Computed values

Within r²SCAN, FeCoSi [Immm] is found to have a theoretical band-gap energy of 0.00 eV.

TlDySe2 [R-3m, rhombohedral] was studied in HSE06 (remark: 4f levels left out), where its theoretical band-gap energy equals 1.68 eV.

Within HSE06, β-tin monoselenide is found to have a theoretical band-gap energy of 0.43 eV. Experimentally, SnSe (orthorhombic distorted rock salt) has a band gap of 0.9 eV (300 K, indirect).

Within r²SCAN, PrRh2As2 [P4/nmm, tetragonal] (remark: 4f levels left out) is found to have a theoretical band-gap energy of 0.00 eV.

CeNb4Ru5 [P4/m, tetragonal] was studied in PBE, where its theoretical band-gap energy equals 0.00 eV.

Within r²SCAN, LaEuON [P4/mmm, tetragonal] is found to have a theoretical band-gap energy of 0.00 eV.

Within r2SCAN+U, LiMgVO4 [Cmcm, orthorhombic] is found to have a theoretical band-gap energy of 3.84 eV. In the lab, it shows a band gap of 3.43 eV (powder, UV-Vis diffuse reflectance).

tantalum oxytrifluoride (TaOF3) [Cmcm, orthorhombic] was studied in r²SCAN, where its theoretical band-gap energy equals 3.80 eV.

orthorhombic silver chromate (start: r²SCAN) was studied in GW (G0W0 from r2SCAN), where its theoretical band-gap energy equals 2.27 eV. Experiment gives it a band gap of 1.74 eV (orthorhombic, powder, UV-vis diffuse reflectance).

Within r²SCAN, Rh3TlPbTe2 [R-3m, rhombohedral] is found to have a theoretical band-gap energy of 0.00 eV.

lutetium tellurate (Lu2TeO6) [P-31c, trigonal] was studied in HSE06, where its theoretical band-gap energy equals 4.92 eV.

LiTl2LuF6 [Fm-3m, cubic] was studied in HSE06, where its theoretical band-gap energy equals 5.51 eV.

Th3Zr2Pt5Sn5 [P3m1] was studied in HSE06, where its theoretical band-gap energy equals 0.14 eV.

bismuth oxyfluoride (BiOF) [Pnma, orthorhombic] was studied in HSE06, where its theoretical band-gap energy equals 4.63 eV. Measurements on BiOF (P4/nmm) find a band gap of 3.4 eV.

Within G0W0 with spin-orbit coupling, CaBiO2I [I4mm, tetragonal] is found to have a theoretical band-gap energy of 3.20 eV.

Within r²SCAN, Sc3Pt3AlSi2 [P-62m, hexagonal] is found to have a theoretical band-gap energy of 0.00 eV.